At the DFT (PBEsol) level, VMnP (P4/nmm, #129) shows a net spin moment of 0.34 Bohr magnetons per atom.
According to DFT (PBEsol), MgCu2ZnO4 (Pm, #6) (in the MgCd2ZnO4 lattice) has a net spin moment of 0.10 Bohr magnetons per atom.
According to r2SCAN meta-GGA, Cs2Sc2Co2O7 (C2/m, #12) has a net spin moment of 0.00 Bohr magnetons per atom.
At the r2SCAN meta-GGA level, TiMn2 (P63/mmc, #194) (ε_biax = -1.2% in the (0001) plane) shows a net spin moment of 1.55 Bohr magnetons per atom.
At the LAK level, GeVCSn (P3m1, #156) shows a net spin moment of 0.65 Bohr magnetons per atom.
At the HSEsol level, CuV2S4 (Fd-3m) (at 3 GPa) shows a net spin moment of 0.43 Bohr magnetons per atom.
At the r2SCAN meta-GGA level, KCuMnF6 (P-1, #2) shows a net spin moment of 0.00 Bohr magnetons per atom.
At the PBE+D3(BJ) level, gadolinium oxide bromide (GdOBr) (P4/nmm, #129) (ε_biax = -3% in the (001) plane) shows a net spin moment of 2.33 Bohr magnetons per atom.
According to r2SCAN meta-GGA, LiNbO3-type nickel titanium trioxide (ε_biax = -2% in the (0001) plane) has a net spin moment of 0.00 Bohr magnetons per atom. As measured, unstrained NiTiO3 (R-3) has a saturation moment per atom of 0.446 μB (in a saturating field, 1.5 K, pulsed-field magnetisation).
At the DFT (PBEsol) level, RbMnTe2 (I-4m2, #119) (ε_biax = +3% in the (001) plane) shows a net spin moment of 1.00 Bohr magnetons per atom.
At the DFT (PBEsol) level, half-Heusler MnAuSb (in the MnPtSb lattice) shows a net spin moment of 1.48 Bohr magnetons per atom.
At the AM05 level, MnFeP2 (Cm, #8) shows a net spin moment of 0.09 Bohr magnetons per atom.
At the BLYP level, manganese monoselenide (MnSe) (R-3m, #166) (at 4 gigapascals) shows a net spin moment of 0.00 Bohr magnetons per atom.
According to DFT (PBE), CoPd2Ni (P4/mmm, #123) (ε_biax = +1.5% in the (110) plane) has a net spin moment of 0.84 Bohr magnetons per atom.
According to DFT (PBE), Fe2HfSi2 (Pbcm, #57) has a net spin moment of 0.00 Bohr magnetons per atom.
According to DFT (PBE), Li2MnCl4 (Fmmm, #69) (ε_biax = +1.5% in the (001) plane) has a net spin moment of 0.00 Bohr magnetons per atom.